Simulation summary

compound, symmetry, system, functional, result, measured
rhombohedral Cd2TiGeO6, R3, "biaxial ε_∥ = -2%, (0001) plane", GGA-PBE, lattice constant a 5.154 Å; lattice constant c 15.38 Å; density 6.214 g/cm³; mean distance to the nearest neighbour 1.960 Å; shortest distance from Ti to its first shell of neighbours 1.909 Å; longest distance from Ti to its first shell of neighbours 2.045 Å, -
orthorhombic intermetallic Fe2PtNi, Pmm2, "biaxial ε_∥ = -1.5%, (010) plane", GGA-PBEsol, lattice constant a 2.566 Å; lattice constant b 4.219 Å; lattice constant c 4.411 Å; density 12.71 g/cm³; mean distance to the nearest neighbour 2.509 Å; shortest distance from Fe to its first shell of neighbours 2.480 Å, -
Ti2PbC MAX phase, -, -, GGA-PBEsol, lattice constant a 3.186 Å; lattice constant c 13.82 Å; density 8.611 g/cm³; mean distance to the nearest neighbour 2.350 Å; shortest distance from Pb to its first shell of neighbours 3.005 Å; longest distance from Pb to its first shell of neighbours 3.186 Å, "a = 3.2 Å (powder), density 8.55 g/cm³ (theoretical density from lattice parameters)"
tetragonal manganese sulfide (MnS), I-4m2, "biaxial ε_∥ = +2%, (001) plane", GGA-PBE, lattice constant a 3.996 Å; lattice constant c 5.243 Å; density 3.451 g/cm³; mean distance to the nearest neighbour 2.389 Å; shortest distance from S to its first shell of neighbours 2.389 Å; longest distance from S to its first shell of neighbours 2.389 Å, "unstrained MnS (α, Fm-3m): density 3.99 g/cm³ (pycnometry)"
natisite-type Li2TiSiO5, -, "biaxial ε_∥ = -0.75%, (001) plane", GGA-PBEsol, lattice constant a 6.385 Å; lattice constant c 4.434 Å; density 3.119 g/cm³; mean distance to the nearest neighbour 1.743 Å; shortest distance from Si to its first shell of neighbours 1.636 Å; longest distance from Si to its first shell of neighbours 1.636 Å, "unstrained Li2TiSiO5 (P4/nmm): a = 6.438, c = 4.4 Å (X-ray powder diffraction)"
monoclinic WSeTe, Cm, "biaxial ε_∥ = +0.8%, (001) plane", rVV10, lattice constant a 28.53 Å; lattice constant b 3.500 Å; lattice constant c 5.992 Å; density 8.873 g/cm³; mean distance to the nearest neighbour 2.641 Å; shortest distance from Te to its first shell of neighbours 2.750 Å, -
hexagonal intermetallic MgIr6Ga6, P6/mmm, under an applied pressure of 16 GPa, GGA-PBEsol, lattice constant a 5.273 Å; lattice constant c 7.875 Å; density 13.98 g/cm³; mean distance to the nearest neighbour 2.491 Å; shortest distance from Ir to its first shell of neighbours 2.471 Å; longest distance from Ir to its first shell of neighbours 2.746 Å, -
TaRu2Al, P4/mmm, -, GGA-PBE, lattice constant a 3.117 Å; lattice constant c 6.094 Å; density 11.50 g/cm³; mean distance to the nearest neighbour 2.671 Å; shortest distance from Ru to its first shell of neighbours 2.662 Å; longest distance from Ru to its first shell of neighbours 3.117 Å, -
hexagonal WZrS2Te2, P-6m2, -, rVV10, lattice constant a 3.381 Å; lattice constant c 14.23 Å; density 7.008 g/cm³; mean distance to the nearest neighbour 2.731 Å, -
CaMgAsBr, Pmm2, at 1 GPa, GGA-PBE, lattice constant a 4.627 Å; lattice constant b 4.758 Å; lattice constant c 5.803 Å; density 2.849 g/cm³; mean distance to the nearest neighbour 2.678 Å; shortest distance from Ca to its first shell of neighbours 2.809 Å, -
trigonal Ga2SeS, P3m1, "biaxial ε_∥ = -1.5%, (0001) plane", PBE+D3(BJ), lattice constant a 3.638 Å; lattice constant c 31.65 Å; density 4.587 g/cm³; mean distance to the nearest neighbour 2.405 Å; shortest distance from S to its first shell of neighbours 2.363 Å; longest distance from S to its first shell of neighbours 2.365 Å, -
orthorhombic intermetallic AuAg2In2, Aea2, -, GGA-PBEsol, lattice constant a 7.449 Å; lattice constant b 5.775 Å; lattice constant c 9.574 Å; density 10.36 g/cm³; mean distance to the nearest neighbour 2.746 Å, -